## CaZn2 in Imma, under 1 GPa pressure
GGA-PBEsol results
unit cell dimension a: 4.484 Å
length of lattice vector b: 7.191 Å
unit-cell parameter c: 7.342 Å
D_calc: 4.793 g/cm^3
average nearest-neighbor distance: 2.734 Å
minimum first-shell distance around Ca: 3.059 Å
experiment: CaZn2 (Imma): a = 4.591, b = 7.337, c = 7.667 Å (on the paper's own axes)

## Ba4CrW2O12 in R-3m
PBE+U results
E_form: -2.76 eV per atom

## MgLa6Al in P4/mmm, +3% uniaxial strain parallel to [001]
r2SCAN+D3(BJ)-ATM results
cell volume per atom: 32.1 Å³ per atom

## cesium germanium bromide in Pm-3m, constrained to the CsSnBr3 lattice
LDA results
hole eff. mass (directional harmonic avg.): 0.092 mₑ

## A15 Mo3Ga
WC results
density of states N(E) averaged over approximately EF ± 0.2 eV: 0.472 states/eV per atom

## aluminum thiophosphate in I222
r2SCAN+D3(BJ) results
E_form: -0.76 eV per atom

## vanadium(III) chloride in R-3, under 4 GPa pressure
PBE+D3(BJ) results
cell volume per atom: 19.3 Å³ per atom
experiment: VCl3 (R-3) at ambient pressure: volume 22.62 Å³/atom (diffraction)

## LaNi2Ge2 in I4/mmm, -0.5% uniaxial strain parallel to [001]
GGA-PBEsol results
unit cell dimension a: 4.160 Å
unit-cell parameter c: 9.737 Å
D_calc: 7.914 g/cm^3
average nearest-neighbor distance: 2.531 Å
minimum first-shell distance around Ni: 2.364 Å
distance from Ni to its farthest first-shell neighbor: 2.364 Å
experiment: unstrained LaNi2Ge2 (ThCr2Si2-type body-centred tetragonal, I4/mmm): a = 4.186, c = 9.904 Å (300 K, powder XRD)

## Fe3NiN in Pm-3m
BLYP results
total density of states (TDOS) at EF: 0.911 states/eV per atom
spin polarisation in the vicinity of the Fermi level: -57.19 %
largest atomic spin magnetic moment: 2.292 μB

## Hf2Ti3CN4 in R3m
SevenNet-l3i5 (machine-learned potential) results
cell volume per atom: 10.6 Å³ per atom

## In2SeS in P-6m2
HSE06@PBE results
calculated smallest valence-to-conduction band gap at the same k-point: 1.165 eV

## CuCrTiS4 in Ima2
GGA-PBE results
calculated band gap Eg: 0.00 eV

## Ag8S in F-43m
r²SCAN results
cell volume per atom: 20.3 Å³ per atom

## SnSi2O6 in C2, +1.8% shear strain between [001] and [010]
rigid-ion Morse (force field) results
energy relative to the unstrained structure: 0.215 meV/atom
shearing stress (τ): 0.262 GPa

## Ga2AlSb3 in P3m1
GGA-PBE results
cell volume per atom: 30.0 Å³ per atom

## CuBiTe2 in R-3m, under 6 GPa pressure
r²SCAN results
unit cell dimension a: 4.101 Å
unit-cell parameter c: 20.33 Å
D_calc: 8.876 g/cm^3
average nearest-neighbor distance: 2.838 Å
minimum first-shell distance around Bi: 3.087 Å
distance from Bi to its farthest first-shell neighbor: 3.087 Å

## TlNaI2 in P4/mmm
RPBE results
cell volume per atom: 39.7 Å³ per atom

## Pb2BiAsS6 in C2/m
r2SCAN+rVV10 results
density of states N(E) averaged over approximately EF ± 0.2 eV: 0.481 states/eV per atom

## Pt2Ni2SiGe3 in Pm
GGA-PBEsol results
cell volume per atom: 14.3 Å³ per atom

## CaCoNiAs2 in I-4m2
GGA-PBEsol results
calculated band gap Eg: 0.00 eV

## MgCdSe2 in R3m
GGA-PBE results
remark: without LO-TO splitting
ω_max(Γ): 297 cm^-1

## PdPt4Ni3 in P4mm
GGA-PBEsol results
calculated band gap Eg: 0.00 eV

## Pb3ZnSe4 in R-3m
GGA-PBEsol results
unit cell dimension a: 4.156 Å
unit-cell parameter c: 41.16 Å
D_calc: 8.114 g/cm^3
average nearest-neighbor distance: 2.912 Å

## YAl3N4 in C2/m
GGA-PBEsol results
cell volume per atom: 11.8 Å³ per atom